Simulation summary

| Crystal | Space group | Theory | Result | experiment |
|---|---|---|---|---|
| MnWO4 | P2/c | rVV10 | lattice parameter a 4.771 Å; unit-cell parameter b 5.792 Å; unit-cell edge length c 5.044 Å; lattice parameter β 90.97 deg | a = 4.83, b = 5.76, c = 4.998 Å (300 K, neutron powder diffraction, on the paper's own axes) |
| europium tungsten oxide (Eu2W3O12) | C2/c | r2SCAN+D4 | calculated Eg^dir 0.68 eV | - |